At the DFT (PBE) level, NbHfSi2 (space group R-3m, no. 166) (remark: without LO-TO splitting) shows a highest zone-center phonon of 373 cm⁻¹.
At the DFT (PBEsol) level, MoCoAgCu (space group F-43m) (remark: without LO-TO splitting) shows a highest zone-center phonon of 222 cm⁻¹.
According to DFT (PBEsol), fluorite-type NbH2 ([001] axis strained uniaxially by -2.4%) (remark: without LO-TO splitting) has a highest zone-center phonon of 1309 cm⁻¹.
At the PET-OMAD-S (machine-learned potential) level, rock-salt TaC (space group Fm-3m) (+0.8% biaxial strain in the (001) plane) (remark: without LO-TO splitting) shows a highest zone-center phonon of 575 cm⁻¹.
According to DFT (PBEsol), PtCu3 (space group Pm-3m) (-1.2% uniaxial strain along [001]) (remark: without LO-TO splitting) has a highest zone-center phonon of 243 cm⁻¹.
According to DFT (PBEsol), AgAuS (space group Cmcm) (remark: without LO-TO splitting) has a highest zone-center phonon of 301 cm⁻¹.
At the SevenNet-l3i5 (machine-learned potential) level, HfZrC (space group R3m, no. 160) (remark: without LO-TO splitting) shows a highest zone-center phonon of 531 cm⁻¹.
At the PET-OMAD-S (machine-learned potential) level, Ga2PAs (space group P3m1, no. 156) (remark: without LO-TO splitting) shows a highest zone-center phonon of 337 cm⁻¹.
At the DFT (PBE) level, B1 BaO (remark: without LO-TO splitting) shows a highest zone-center phonon of 72 cm⁻¹. Experimentally, it has a highest zone-centre phonon of 146 cm⁻¹ (infrared TO mode).
According to PET-OMat-S (machine-learned potential), B2 RuTi ((110) plane strained biaxially by +2%) (remark: without LO-TO splitting) has a highest zone-center phonon of 209 cm⁻¹.
At the DFT (PBEsol) level, rhombohedral YOF (10 GPa) (remark: without LO-TO splitting) shows a highest zone-center phonon of 513 cm⁻¹.
At the PET-OMat-S (machine-learned potential) level, AlGaN2 (space group P4/mmm, no. 123) (remark: without LO-TO splitting) shows a highest zone-center phonon of 628 cm⁻¹.
According to PET-MAD-S 1.6 (machine-learned potential), TaSiGe2 (space group R-3m, no. 166) (remark: doubtful: it relaxed to a cell whose proportions differ from the given one's by over 8%; without LO-TO splitting) has a highest zone-center phonon of 298 cm⁻¹.
According to DFT (PBEsol), Y2ScGaN4 (space group R-3m) (remark: without LO-TO splitting) has a highest zone-center phonon of 602 cm⁻¹.
At the DFT (PBEsol) level, rock salt LaP (2 GPa) (remark: without LO-TO splitting) shows a highest zone-center phonon of 179 cm⁻¹.
According to SevenNet-0 (machine-learned potential), VTaN2 (space group Imm2, no. 44) (remark: without LO-TO splitting) has a highest zone-center phonon of 471 cm⁻¹.
At the DFT (r2SCAN) level, AlRu2Ta (space group P4/mmm, no. 123) (remark: without LO-TO splitting) shows a highest zone-center phonon of 368 cm⁻¹.
At the DFT (PBE) level, ScAlGaN3 (space group P3m1) (remark: without LO-TO splitting) shows a highest zone-center phonon of 696 cm⁻¹.
According to PET-OMAD-S (machine-learned potential), reidite (ZrSiO4) (remark: without LO-TO splitting) has a highest zone-center phonon of 867 cm⁻¹. Experiment gives it a highest zone-centre phonon of 887 cm⁻¹ (298 K, Raman).
According to EAM (force field), hcp Re ((10-10) plane strained biaxially by -1.5%) (remark: without LO-TO splitting) has a highest zone-center phonon of 257 cm⁻¹.
At the PET-OMAD-S (machine-learned potential) level, Al3Ag (space group Cmmm, no. 65) (remark: without LO-TO splitting) shows a highest zone-center phonon of 304 cm⁻¹.
At the DFT (PBEsol) level, PdK2Cl4 (space group P4/mmm, no. 123) (remark: without LO-TO splitting) shows a highest zone-center phonon of 336 cm⁻¹. Experiment gives it a highest zone-centre phonon of 332 cm⁻¹ (powder, far-infrared spectrum).
At the PET-OMAD-S (machine-learned potential) level, BiLa2 (space group I4/mmm, no. 139) (remark: without LO-TO splitting) shows a highest zone-center phonon of 142 cm⁻¹.
At the DFT (PBEsol) level, zinc blende SiGe (remark: without LO-TO splitting) shows a highest zone-center phonon of 410 cm⁻¹. Experimentally, Si0.5Ge0.5 (diamond-type random alloy, Fd-3m) has a highest zone-centre phonon of 490 cm⁻¹ (film, 300 K, Raman scattering).